Simulation summary

Formula; Space group; Case; Theory; Remark; Result; measured
defect chalcopyrite ZnGa2Se4; -; shear strain of +0.75% between the [110] and [001] directions; optB88-vdW; -; "hole effective mass (harmonic mean over directions) 0.275 m0; strain energy Es 0.181 meV/atom; shearing stress (τ) 0.288 GPa"; -
Mo2S3Te; P3m1; -; HSE06@PBE; -; calculated smallest direct gap 1.490 eV; -
monoclinic InGaAl2As2Sb2; No. 6; +2.4% biaxial strain parallel to (001), zero out-of-plane strain; HSE03; doubtful: the step to a band edge, which was taken from another method's bands, may not hold here; calculated band-gap energy 0.00 eV; -
orthorhombic K2PbO2; No. 71; -; DFT (r2SCAN); doubtful: the gap is so narrow that the bands may be crossed or inverted; calculated smallest direct gap 0.079 eV; -
tetragonal Sr2HfSnO6; No. 83; 12 GPa; DFT (PBEsol); -; "lattice parameter a 5.550 Å; lattice constant c 4.073 Å; volumetric mass density 7.524 g/cm3; ⟨dNN⟩ 2.120 Å; minimum first-shell coordination distance d_min of Sr 2.530 Å; largest Sr–ligand distance in the first coordination shell 2.775 Å"; -
rhombohedral YLuO3; No. 155; -; MACE-MPA-0+D3(BJ) (machine-learned potential); -; K0 149 GPa; -
tetragonal YAlAs2; No. 123; at the lattice parameters of ScAlAs2; DFT (PBEsol); -; "⟨dNN⟩ 2.661 Å; ⟨d⟩ from the Y site to its 6 NNs 2.683 Å"; -
monoclinic ordered Sn0.5Si0.5O2; No. 4; -; MACE-MPA-0+D3(BJ) (machine-learned potential); without LO-TO splitting; maximum zone-center phonon frequency (no LO-TO splitting) 1043 cm-1; -
orthorhombic PrCoB4; No. 55; -; DFT (PBE); -; "lattice parameter a 6.027 Å; b lattice parameter 11.69 Å; lattice constant c 3.514 Å"; -
tetragonal rutile SnO2; -; under uniaxial strain of +1% in the [001] direction; rigid-ion Morse (force field); -; volume per atom 12.0 Å3/atom; unstrained SnO2 (P42/mnm): volume = 11.92 Å³/atom (diffraction)
orthorhombic ZrSiO4; No. 65; 6 GPa; MACE-MPA-0 (machine-learned potential); -; volume per atom 10.3 Å3/atom; ZrSiO4 (I41/amd) at ambient pressure: volume = 10.94 Å³/atom (diffraction)
trigonal Zn3SeTe2; No. 164; -; PET-OMat-S (machine-learned potential); -; formation energy per atom -0.24 eV per atom; -
tetragonal La2NiS4; No. 139; under uniaxial strain of -3% in the [001] direction; DFT (PBE); -; "lattice parameter a 4.732 Å; lattice constant c 14.28 Å; volumetric mass density 4.825 g/cm3; ⟨dNN⟩ 2.623 Å; minimum first-shell coordination distance d_min of Ni 2.366 Å; largest Ni–ligand distance in the first coordination shell 2.366 Å"; -
tetragonal Li2GaPTe; No. 123; -; DFT (PBEsol); -; "lattice parameter a 3.569 Å; lattice constant c 7.692 Å; volumetric mass density 4.105 g/cm3; ⟨dNN⟩ 2.549 Å"; -
Mo3S5Te; -; 2D sheet, at the lattice parameters of Hf3S5Te; DFT (PBE); -; "⟨dNN⟩ 2.401 Å; vertical distance between the top and bottom atoms 2.831 Å; ⟨d⟩ from the Mo site to its 5 NNs 2.517 Å"; -
monoclinic RuCoNi2Si8; No. 10; -; DFT-LDA; without LO-TO splitting; maximum zone-center phonon frequency (no LO-TO splitting) 421 cm-1; -
TiO2; R-3m; -; DFT (PBEsol); -; volume per atom 24.3 Å3/atom; TiO2 (P42/mnm): volume = 10.39 Å³/atom (diffraction)
rhombohedral TlBiSe2; No. 166; ε_biax = +2% in the (0001) plane; DFT (PBEsol); -; volume per atom 29.1 Å3/atom; -
GaH2F; P4/mmm; -; DFT (r2SCAN); without LO-TO splitting; maximum zone-center phonon frequency (no LO-TO splitting) 1840 cm-1; -
sphalerite ZnSe; -; uniaxial [111] strain of +2%, laterally clamped; DFT (PBEsol); -; calculated smallest direct gap 1.110 eV; unstrained ZnSe (sphalerite, F-43m): band gap = 2.58 eV (at Γ)
hexagonal In2GaAlS6; No. 187; -; HSE06@PBE; -; calculated band-gap energy 1.31 eV; -
C; -; 2D sheet, +2% in-plane uniaxial strain perpendicular to the shortest lattice vector; GFN1-xTB (tight binding); without LO-TO splitting; maximum zone-center phonon frequency (no LO-TO splitting) 1481 cm-1; -
hexagonal SrGa2; No. 191; under uniaxial strain of -4.5% in the [1-100] direction; SCAN; -; "mean density of states in a window of roughly ±0.2 eV centred on EF 0.387 states/eV per atom; avg. Fermi velocity vF 6.245 10⁵ m/s; stress along the uniaxial loading direction (positive for tension) -5.739 GPa"; -
monoclinic GaAlS3; No. 9; +1.5% biaxial strain parallel to (001), zero out-of-plane strain; DFT (PBE); -; calculated smallest direct gap 2.283 eV; -